r2SCAN+rVV10 run on La2NiSnS6 (P-3m1, trigonal) finished: cell volume per atom = 23.7 Å³ per atom
r2SCAN run on Sc(AsF6)F2 (P212121, orthorhombic) finished: cell volume per atom = 14.6 Å³ per atom
r2SCAN+U run on SrCr2O4 (Pnma, orthorhombic) finished: cell volume per atom = 11.0 Å³ per atom [experiment: SrCr2O4 (Pmmn): volume 12.51 Å³/atom (diffraction)]
r2SCAN+rVV10 run on CuTaF8 (P21212, orthorhombic) finished: cell volume per atom = 11.8 Å³ per atom
r2SCAN+U run on lithium manganese(III) oxide (P21/c, monoclinic) finished: cell volume per atom = 9.2 Å³ per atom [experiment: LiMnO2 (Pmmn): volume 9.24 Å³/atom (diffraction)]
r2SCANh run on monoclinic lanthanum vanadate, spin-unpolarized finished: cell volume per atom = 13.8 Å³ per atom [experiment: LaVO4 (P21/c): volume 13.91 Å³/atom (diffraction)]
r2SCAN run on Li2CrTi3N6 (Pm, monoclinic) finished: cell volume per atom = 10.8 Å³ per atom
r2SCAN run on gallium suboxide (P4/nmm, tetragonal) finished: cell volume per atom = 16.5 Å³ per atom
r2SCAN+rVV10 run on In2TeS5 (P1, triclinic) finished: cell volume per atom = 27.6 Å³ per atom
r2SCAN+rVV10 run on Sc3CHS2 (R3m, rhombohedral) finished: cell volume per atom = 14.0 Å³ per atom
r2SCAN+rVV10 run on InAsSe3 (R-3m, rhombohedral) finished: cell volume per atom = 24.2 Å³ per atom
r2SCAN+rVV10 run on Rb2LiSc3S6 (R-3m, rhombohedral) finished: cell volume per atom = 21.9 Å³ per atom
r2SCAN run on In2W2O5 (C2/m, monoclinic) finished: cell volume per atom = 14.8 Å³ per atom
r2SCAN run on MgTa2Mn (P4/nmm) finished: cell volume per atom = 17.2 Å³ per atom
r2SCAN run on CoPd5ZnS2 (I-4m2, tetragonal) finished: cell volume per atom = 15.3 Å³ per atom
r2SCAN run on Mo7Si3 (P1) finished: cell volume per atom = 14.5 Å³ per atom
r2SCAN+rVV10 run on AlNbIrTe5 (P21/m) finished: cell volume per atom = 28.3 Å³ per atom
r2SCAN run on AgZn2(PO4)2 (P21/c, monoclinic) finished: cell volume per atom = 11.8 Å³ per atom
r2SCAN+U run on Cr2O(SO4)2 (C2/c, monoclinic) finished: cell volume per atom = 11.6 Å³ per atom
r2SCAN+rVV10 run on NiAuNO5 (P1, triclinic) finished: cell volume per atom = 12.7 Å³ per atom
r2SCAN run on Mg3Mn2N4 (P42/n, tetragonal) finished: cell volume per atom = 10.4 Å³ per atom
r2SCAN+rVV10 run on Cu2HgO4 (P-1) finished: cell volume per atom = 12.7 Å³ per atom
r2SCAN+U run on Ca3Co2O5 (Pmn21, orthorhombic) finished: cell volume per atom = 13.0 Å³ per atom
r2SCAN+rVV10 run on Co3In3P4 (Pm, monoclinic) finished: cell volume per atom = 16.2 Å³ per atom